First-principles data

Compound & Symmetry & System & Method & E$_f$ [eV atom⁻¹] & lab value \\
\hline
W$_2$ThSiC & Cmcm & - & r2SCAN meta-GGA & -0.43 & - \\
Ca2PbSnTe4 & R-3m & - & r²SCAN+rVV10 & -1.12 & - \\
B2 NiGa & Pm-3m & - & revTPSS & -0.45 & formation enthalpy = -91 kJ/mol (B2) \\
B4 magnesium selenide & - & - & r2SCAN meta-GGA & -1.47 & MgSe (Fm-3m): formation enthalpy = -1.52 eV/atom (powder, tabulated experimental enthalpy) \\
Y3ScS6 & R3 & - & r2SCAN meta-GGA & -2.32 & - \\
sodium orthoplumbate & Cmcm & - & r2SCAN meta-GGA & -1.41 & - \\
Sc$_4$Se$_3$S$_2$ & C2/m & - & r2SCAN meta-GGA & -2.02 & - \\
GeSiS$_3$ & C2/m & - & r²SCAN+rVV10 & -0.51 & - \\
Tb$_2$TeS$_2$ & Pnma & - & HSE06 hybrid DFT & -2.05 & - \\
samarium bismuth telluride SmBiTe$_3$ & R3m & - & r²SCAN+D4 & -0.96 & - \\
NbCsB$_2$O$_6$ & Pmn2$_1$ & - & r2SCAN meta-GGA & -2.71 & - \\
Mg$_2$Ge$_3$O$_8$ & C2/m & - & r²SCAN+rVV10 & -2.25 & - \\
body-centered cubic molybdenum & - & - & r2SCAN meta-GGA & 0.00 & - \\
potassium tetrafluoroberyllate & Pnma & - & r²SCAN+rVV10 & -3.36 & - \\
Mo4O11 & Pmc21 & - & r²SCAN+U & -1.93 & Mo4O11 (phase not stated): formation enthalpy = -2809.3 kJ/mol (298 K) \\
magnesium zinc oxide Mg$_4$ZnO$_5$ & I4/m & - & r²SCAN+rVV10 & -2.74 & - \\
1T-hafnium diselenide & P$\bar{3}$m1 & - & rev-vdW-DF2 & -1.34 & - \\
L11 AgPd & R$\bar{3}$m & - & r2SCAN meta-GGA & -0.07 & - \\
lanthanum rhodium phosphide LaRh$_2$P$_2$ & P4/nmm & - & r2SCAN meta-GGA & -1.23 & - \\
L12 Pt$_3$V & - & - & r2SCAN meta-GGA & -0.52 & Pt3V (I4/mmm): formation enthalpy = -110 kJ/mol (direct synthesis calorimetry at 1473 K) \\
Ge2Te & Cmcm & - & r²SCAN+D4 & 0.00 & - \\
hafnium silicon telluride & P4/nmm & - & vdW-DF-cx & -0.76 & - \\
low-temperature WLa$_2$O$_6$ & - & - & HSE06 hybrid DFT & -3.08 & WLa2O6 (phase not stated): formation enthalpy = -2807 kJ/mol \\
titanium tin oxide Ti$_6$Sn$_2$O & I4/mmm & nonmagnetic calculation & r2SCAN meta-GGA & -0.88 & - \\
Cs2TiSe4 & C2/m & - & r²SCAN+rVV10 & -1.27 & - \\
CuAu-ordered AlGaAs$_2$ & - & - & HSE06 hybrid DFT & -0.53 & - \\
MgCu$_2$SiSe$_2$S$_2$ & C2 & - & r2SCAN meta-GGA & -0.74 & - \\
aluminum tin telluride Al$_2$SnTe & I$\bar{4}$2d & - & r2SCAN meta-GGA & -0.15 & - \\
Ba2GeP2 & P21/c & - & r2SCAN meta-GGA & -1.05 & - \\
intermetallic ZrNiCuZn & F$\bar{4}$3m & - & r2SCAN meta-GGA & -0.29 & - \\
palladium silicide Pd$_3$Si & Pnma & - & r2SCAN meta-GGA & -0.61 & formation enthalpy = -252.3 kJ/mol \\
La3Cu2Sn3 & Cmcm & - & r2SCAN meta-GGA & -0.68 & - \\